Computed values

According to GGA-PBEsol, tetragonal plutonium diselenide (PuSe2) (space group P4/nmm) (+1.5% biaxial strain in the (001) plane) has a strain normal to the (001) plane of -0.976 %.
According to LAK, NiCuAl2 (space group P4/mmm) has a density of states within about 0.2 eV of the Fermi level of 0.229 states/eV per atom and a mean Fermi velocity of 9.078 10⁵ m/s.
According to r²SCAN, rhombohedral Ag4Sn3Se8 (space group R-3m) (-2.4% biaxial strain in the (11-20) plane) has a lattice constant a of 7.865 Å, a lattice constant c of 20.02 Å, a density of 6.436 g/cm³, a mean distance to the nearest neighbour of 2.646 Å, a shortest distance from Sn to its first shell of neighbours of 2.701 Å and a longest distance from Sn to its first shell of neighbours of 2.758 Å.
At the LDA level, tetragonal Zr3Se2 (space group I4/mmm) (remark: doubtful: it includes the strain energy of another functional's geometry) shows a formation energy of -1.11 eV per atom.
At the r²SCAN level, Sc2GeSe4 (space group C2/m) shows a volume of 24.5 Å³ per atom.
According to PBEsol0, tetragonal CuCd2GaS4 (space group I-42m) (-1.5% uniaxial strain along [001]) has a calculated band gap of 2.49 eV.
According to CHGNet 0.3.0 (machine-learned potential), NiGaPb2O6 (space group R3) (remark: without LO-TO splitting) has a highest zone-center phonon frequency of 486 cm⁻¹.
At the rVV10 level, triclinic C16H12O2Se9 (space group P-1) shows a volume of 13.9 Å³ per atom.
At the r²SCAN level, Rb4TlH5 (space group R-3m) shows a calculated smallest direct gap of 2.063 eV.
According to HSE12s, rhombohedral LAO (+3% shear strain between [0001] and [11-20]) has a calculated band gap of 5.17 eV. Experiment gives unstrained LaAlO3 (R-3c) a band gap of 5.6 eV (single crystal, optical measurement).
At the GGA-PBEsol level, tetragonal BaZn3Si (space group P4/nmm) shows a lowest optical phonon at the zone centre (negative if imaginary) of 53.16 cm⁻¹.
At the GGA-PBEsol level, orthorhombic Ga5ScN6 (space group Pmm2) (remark: without LO-TO splitting) shows a highest zone-center phonon frequency of 693 cm⁻¹.
At the rev-vdW-DF2 level, monoclinic ZrTi2Se6 (space group C2/m) shows a formation energy of -1.20 eV per atom.
At the SOGGA level, trigonal ordered Hg0.5Cd0.5Se0.5Te0.5 (space group P3m1) (+1.2% uniaxial strain along [1-100]) shows a volume of 31.2 Å³ per atom.
According to LDA, BaRhO6I (space group P312) (at 5 GPa) has a mean electron effective mass of 1.15 electron masses.
According to HSE, monoclinic PdPtBi2O8 (space group P2/m) (on the lattice of NiPtBi2O8) has a calculated band gap of 0.00 eV.
At the SCAN level, orthorhombic Bi2TeO6 (space group Aea2) shows a calculated smallest direct gap of 1.876 eV.
At the GGA-PBEsol level, V4CuTe8 (space group F-43m) shows an elastic constant C44 of 23.22 GPa, a largest spin moment on one atom of 1.510 μB, a Poisson's ratio (Hill average) of 0.318, a longitudinal speed of sound in a polycrystal of 3.631 km/s, a transverse speed of sound in a polycrystal of 1.877 km/s and an elastic Debye temperature of 217.6 K.
According to AM05, tetragonal Zr2AuNiCu2In2 (space group P-4m2) has a density of states within about 0.2 eV of the Fermi level of 0.239 states/eV per atom.
According to GGA-PBEsol, orthorhombic vanadium digermanide (VGe2) (space group Pnma) has a volume of 15.0 Å³ per atom.
At the LDA level, 2H-niobium disulfide (space group P6_3/mmc) shows a volume of 17.6 Å³ per atom.
At the EAM (force field) level, tetragonal Cu4PtAl5 (space group P4/mmm) shows a volume of 14.8 Å³ per atom.
According to HSE, rhombohedral cadmium cyanamide (CdCN2) (space group R-3m) (-2.4% biaxial strain in the (0001) plane) has a calculated band gap of 3.59 eV.
At the MACE-MPA-0 (machine-learned potential) level, rhombohedral Co4PtMn3 (space group R3m) shows an elastic constant C44 of 58.30 GPa, a Poisson's ratio (Hill average) of 0.179, a longitudinal speed of sound in a polycrystal of 4.257 km/s, a transverse speed of sound in a polycrystal of 2.662 km/s and an elastic Debye temperature of 379.4 K.